Calculated properties

Mn2 O7 Y2 [Fd-3m] / r2SCAN+U / total magnetic moment per atom 0.5 μB/atom [measured: saturation moment per atom 0.4818 μB (powder, 5 K, magnetization versus field)]
Al5 Cu1 S8 [P-3m1], spin-restricted / r2SCAN+rVV10 / cell volume per atom 19 Å³ per atom
As1 Ba2 Pd1 [P2₁/m] / r2SCAN / cell volume per atom 32 Å³ per atom
C3 Hf3 Na1 Se2 Ta1 [R3m] / r2SCAN / formation energy per atom -1.1 eV atom⁻¹
Ba1 Cd1 Sr1 Te3 [Pnma] / HSE06 / calculated VBM–CBM gap 2.3 eV
Ba2 Cr1 K1 O9 Ta2 [P-3m1] / r2SCAN / ρ 7.43 g/cc / decomposition energy ΔEd (compound minus competing phases) 6 meV atom⁻¹ / cohesion energy 6.38 eV atom⁻¹
LiCd2AlTe4 [Pmn21], (110) surface / HSE06, as a correction to r2SCAN+rVV10 / HSE06 ionization potential of the most stable surface 5.82 eV / HSE06 electron affinity 3.18 eV
LiTiPt2 [Fm-3m], (221) surface / PBEsol / γ_surf 1.6 J/m²
Al16 Gd12 La4 O47 [Pm] / HSE06 / calculated band gap with SOC 2.74 eV
B2 Br4 Cd1 Dy3 F1 H8 O2 [P3] / HSE06 (remark: 4f levels left out) / calculated VBM–CBM gap 4.7 eV
B1 Li1 O5 Te1 [P-1] / r2SCAN / calculated minimum vertical gap between the valence and conduction bands 3.05 eV
Al19 O24 [R-3] / r2SCAN+rVV10 / cell volume per atom 9 Å³ per atom